Computed values

* BaNiO2 (space group Cmcm), +0.8% biaxial strain in the (100) plane: MACE-MPA-0 (machine-learned potential) atomic volume 16.8 A^3/atom; vs experiment: unstrained BaNiO2 (Cmcm): volume = 15.66 Å³/atom (diffraction)
* Co2VGeSi2 (space group P4/mmm): DFT (r2SCAN) atomic volume 11.8 A^3/atom
* CaCoGe (space group P4/nmm), at 9 GPa: SevenNet-l3i5 (machine-learned potential) atomic volume 17.1 A^3/atom
* AgCuHgSnTe4 (space group I-4): DFT (PBEsol) atomic volume 31.1 A^3/atom
* TeO2 (space group C2/c): r2SCAN+D3(BJ) atomic volume 15.3 A^3/atom; vs experiment: TeO2 (P41212): volume = 14.70 Å³/atom (diffraction)
* Cl6KRbTi (space group I-4): DFT (PBEsol) atomic volume 26.3 A^3/atom
* CsLaO6Pb2 (space group P4/mmm): PET-OMAD-S (machine-learned potential) atomic volume 15.8 A^3/atom
* VMnCo4Ga2 (space group R-3m), +1.5% biaxial strain in the (0001) plane: DFT (r2SCAN) atomic volume 12.0 A^3/atom